crystal & symmetry & case & lab value & functional & result \\
\hline
Cs$_{2}$Se & Fdd2, no. 43 & - & Cs2Se (phase not stated): density = 4.39 g/cm³ (pycnometric) & PBEsol & cell length a 10.56 angstrom; b 19.25 angstrom; lattice parameter c 5.429 angstrom; mass per unit volume 4.151 g/cm^3; avg. NN distance r$_{NN}$ 3.463 angstrom; minimum distance between any two atoms 3.463 angstrom \\
Bi$_{2}$O$_{3}$ & Pbcn, no. 60 & Ge$_{Bi}$ defect, with 12.5% germanium & - & r2SCAN & cell length a 11.31 angstrom; b 5.638 angstrom; lattice parameter c 5.527 angstrom; average nearest-neighbor distance at the 5-coordinate dopant site 1.861 angstrom; relative change in mean atomic volume -0.475 % \\
RuAl$_{2}$ & I4/mmm, no. 139 & - & - & r2SCAN & cell length a 3.123 angstrom; lattice parameter c 8.441 angstrom \\
ordered Ga$_{0.875}$Al$_{0.125}$As & R3, no. 146 & Si$_{Ga}$ defect (site 3 of 3), site fraction 1/14 & - & r2SCAN & cell length a 9.875 angstrom; lattice parameter c 11.93 angstrom; average nearest-neighbor distance at the 4-coordinate dopant site 2.465 angstrom; relative change in mean atomic volume -0.525 % \\
TaMo$_{3}$Se$_{8}$ & Pm, no. 6 & As$_{Se}$ defect (site 7 of 8), with 12.5% arsenic & - & r2SCAN+D3(BJ) & cell length a 6.558 angstrom; b 3.344 angstrom; lattice parameter c 11.63 angstrom; average nearest-neighbor distance at the 3-coordinate dopant site 2.542 angstrom; relative change in mean atomic volume -1.246 % \\
Ti$_{5}$Mn$_{4}$Cu & P4/mmm, no. 123 & - & - & PBEsol & cell length a 2.962 angstrom; lattice parameter c 14.82 angstrom; mass per unit volume 6.674 g/cm^3; avg. NN distance r$_{NN}$ 2.535 angstrom; minimum distance between any two atoms 2.480 angstrom \\
α-GeTe & R3m & Sn substituting for Ge, 1 in 27 & - & r2SCAN & cell length a 4.197 angstrom; relative change in mean atomic volume 0.710 % \\
Pb$_{7}$S$_{3}$Se$_{2}$Te$_{2}$ & P1, no. 1 & Cl$_{Se}$ defect (site 1 of 2), site fraction 1/4 & - & PBEsol & cell length a 4.364 angstrom; b 9.702 angstrom; lattice parameter c 10.50 angstrom; average nearest-neighbor distance at the 6-coordinate dopant site 3.186 angstrom; relative change in mean atomic volume 0.501 % \\
Au$_{3}$Ag$_{4}$ & Immm, no. 71 & - & - & r2SCAN & cell length a 2.910 angstrom; b 4.114 angstrom; lattice parameter c 20.31 angstrom; mass per unit volume 13.97 g/cm^3; avg. NN distance r$_{NN}$ 2.895 angstrom; minimum distance between any two atoms 2.888 angstrom \\
TiCr$_{2}$Mn & F$\bar{4}$3m, no. 216 & - & - & PBEsol & cell length a 5.740 angstrom \\
In$_{3}$As$_{2}$Sb & P6$_{3}$mc, no. 186 & Sn$_{As}$ defect (site 1 of 2), site fraction 1/12 & - & r2SCAN & cell length a 4.418 angstrom; lattice parameter c 22.04 angstrom; average nearest-neighbor distance at the 4-coordinate dopant site 2.770 angstrom; relative change in mean atomic volume 1.090 % \\
LaRh$_{2}$PtB & P4/mmm, no. 123 & - & - & r2SCAN & cell length a 4.319 angstrom; lattice parameter c 4.254 angstrom \\
V$_{4}$HfTiO$_{10}$ & Amm2, no. 38 & S$_{O}$ defect (next to 1 Hf and 2 V), site fraction 1/30 & - & HSE06 & cell length a 10.13 angstrom; b 3.741 angstrom; lattice parameter c 10.11 angstrom; average nearest-neighbor distance at the 3-coordinate dopant site 2.346 angstrom; relative change in mean atomic volume 1.574 % \\
W$_{6}$Ag & - & (110) thin film, around 8 Å thick, {521} surface in the parent cubic setting & - & PBEsol & cell length a 5.223 angstrom; b 5.270 angstrom; avg. NN distance r$_{NN}$ 2.548 angstrom; vertical distance between the top and bottom atoms 7.053 angstrom \\
Rh$_{5}$Pd & P4/mmm, no. 123 & - & - & r2SCAN & cell length a 2.698 angstrom; lattice parameter c 11.48 angstrom; mass per unit volume 12.35 g/cm^3; avg. NN distance r$_{NN}$ 2.671 angstrom; minimum distance between any two atoms 2.660 angstrom \\
Ta$_{3}$Si$_{5}$C$_{8}$ & P3m1, no. 156 & Ge$_{C}$ defect (site 3 of 8), with 12.5% germanium & - & r2SCAN & cell length a 3.203 angstrom; lattice parameter c 22.88 angstrom; average nearest-neighbor distance at the 4-coordinate dopant site 2.420 angstrom; relative change in mean atomic volume 7.688 % \\
FeCo$_{2}$Ni$_{2}$ & I4mm, no. 107 & - & - & PBEsol & cell length a 2.460 angstrom; lattice parameter c 17.43 angstrom; mass per unit volume 9.166 g/cm^3; avg. NN distance r$_{NN}$ 2.443 angstrom; minimum distance between any two atoms 2.421 angstrom \\
Ga$_{5}$AlAs$_{5}$Sb & Cm, no. 8 & P$_{Sb}$ defect, site fraction 1/4 & - & r2SCAN & cell length a 6.998 angstrom; b 12.14 angstrom; lattice parameter c 7.001 angstrom; average nearest-neighbor distance at the 4-coordinate dopant site 2.400 angstrom; relative change in mean atomic volume -1.512 % \\
MgPtSn & P$\bar{6}$2m, no. 189 & Ni$_{Pt}$ defect (next to 3 Mg and 6 Sn), site fraction 1/9 & - & r2SCAN & cell length a 7.428 angstrom; lattice parameter c 3.535 angstrom; average nearest-neighbor distance at the 9-coordinate dopant site 2.745 angstrom; relative change in mean atomic volume -1.786 % \\
metacinnabar (HgS) & - & - & a = 5.86 Å (zinc blende) & r2SCAN & cell length a 5.938 angstrom \\
Mg$_{2}$Pt$_{3}$Ga$_{2}$ & R$\bar{3}$m, no. 166 & - & - & r2SCAN & cell length a 4.326 angstrom; lattice parameter c 21.25 angstrom \\
U4B3C5 & Pmm2 & Sc substituting for U (site 1 of 4), 25% Sc & - & r2SCAN & cell length a 3.221 angstrom; b 3.589 angstrom; lattice parameter c 11.78 angstrom; average nearest-neighbor distance at the 11-coordinate dopant site 2.580 angstrom; relative change in mean atomic volume -2.092 % \\
Cd3Se2Te & Cc & - & - & HSE06 & cell length a 13.32 angstrom; b 7.697 angstrom; lattice parameter c 8.503 angstrom; mass per unit volume 5.561 g/cm^3; avg. NN distance r$_{NN}$ 2.688 angstrom; β (conventional cell) 121.4 deg \\
Na$_{2}$ZrSe$_{3}$ & C2/m, no. 12 & - & a = 6.952, b = 12.01, c = 7.257 Å (single crystal, single-crystal X-ray diffraction, on the paper's own axes) & PBEsol & cell length a 6.886 angstrom; b 11.95 angstrom; lattice parameter c 7.215 angstrom; mass per unit volume 4.421 g/cm^3; avg. NN distance r$_{NN}$ 2.752 angstrom; β (conventional cell) 108.8 deg \\
tetragonal Cu$_{2}$CdGeSe$_{4}$ & - & Bi$_{Cd}$ defect, site fraction 1/5 & - & r2SCAN & cell length a 5.861 angstrom; lattice parameter c 10.93 angstrom; average nearest-neighbor distance at the 4-coordinate dopant site 2.849 angstrom; relative change in mean atomic volume 1.669 % \\
RhPd$_{5}$ & P4/mmm, no. 123 & - & - & r2SCAN & cell length a 2.753 angstrom; lattice parameter c 11.65 angstrom; mass per unit volume 11.94 g/cm^3; avg. NN distance r$_{NN}$ 2.726 angstrom; minimum distance between any two atoms 2.700 angstrom \\
Zr8C5N3 & R-3m & P substituting for C (site 1 of 3), 10% P & - & r2SCAN & cell length a 6.654 angstrom; lattice parameter c 16.32 angstrom; average nearest-neighbor distance at the 6-coordinate dopant site 2.475 angstrom; relative change in mean atomic volume 2.629 % \\
Y$_{2}$Sc$_{3}$In$_{3}$N$_{8}$ & P$\bar{4}$m2, no. 115 & - & - & HSE06 & cell length a 4.663 angstrom; lattice parameter c 9.280 angstrom \\
BaCo$_{2}$N$_{2}$ & - & (101) thin film, thickness t ≈ 8 Å (ordered-cell indices) & - & PBEsol & cell length a 6.003 angstrom; b 10.73 angstrom; avg. NN distance r$_{NN}$ 1.975 angstrom; vertical distance between the top and bottom atoms 5.762 angstrom \\
MnIr2Al3 & P4/mmm & - & - & r2SCAN & cell length a 2.925 angstrom; lattice parameter c 9.492 angstrom; mass per unit volume 10.64 g/cm^3; avg. NN distance r$_{NN}$ 2.595 angstrom; minimum distance between any two atoms 2.584 angstrom \\
TiMo$_{3}$Te$_{8}$ & Cm, no. 8 & Cl$_{Te}$ defect (site 1 of 4), site fraction 1/16 & - & r2SCAN+rVV10 & cell length a 7.145 angstrom; b 28.09 angstrom; lattice parameter c 3.549 angstrom; average nearest-neighbor distance at the 3-coordinate dopant site 2.498 angstrom; relative change in mean atomic volume -0.741 % \\
Ga4AlPSb4 & R3m & Cd substituting for Ga (site 3 of 4), 1 in 12 & - & r2SCAN & cell length a 4.256 angstrom; lattice parameter c 52.55 angstrom; average nearest-neighbor distance at the 4-coordinate dopant site 2.741 angstrom; relative change in mean atomic volume 1.020 % \\